Formula	Space group	System	Theory	Remark	Calculated E_g^dir [eV]	measured
Ba2Mg2PBiO	#8	-	SG4	-	0.710	-
MgSnP2O8	#12	(010) plane strained biaxially by -0.5%	B3PW91	-	5.242	-
CsKCu2C4	#123	-	HSEsol	-	3.033	-
Rb2CdGeSe4	#82	+4.5% [100]/[001] shear strain	evGW0@r2SCAN	-	3.136	-
Hg4Mg2SeTe5	#8	-	GGA-PBEsol	doubtful: the gap is so narrow that the bands may be crossed or inverted	0.019	-
hydrogen bromide phase III	-	(001) plane strained biaxially by -1.2%	r2SCAN+D3(BJ)	-	5.230	-
CaSnAs2O8	C2/m	-	GGA-PBEsol	-	2.354	-
C12H14Cl2N2O8	#2	-	HSE06+D3(BJ)	-	4.755	-
Li4SnS4 (lithium orthothiostannate)	#121	-	DD-RSH-CAM	-	4.663	Li4SnS4 (orthorhombic, Pnma): band gap 3.54 eV
2H-WS2	P63/mmc	+3.6% shear strain between [11-20] and [1-100]	MVS	-	2.050	WS2 (P63/mmc): smallest direct gap 1.97 eV (roughly, as the A exciton's energy, at an unstated temperature, by spectroscopic ellipsometry, on exfoliated multilayer flakes)
Sr2ZrTiO6	#99	-	GGA-PBEsol	-	2.281	-
CdTe2O5	#15	-	HSE	-	3.619	-
CsAgC2	#131	-	evGW0@r2SCAN	-	4.455	-
LT-TiPtGe	-	+3.6% [001]/[110] shear strain	optB88-vdW	-	1.655	-
RbK2Cu3P2	#166	-	DFT-LDA	-	1.265	-
Lu3O4Br	#123	-	DD-PBE0	-	3.356	-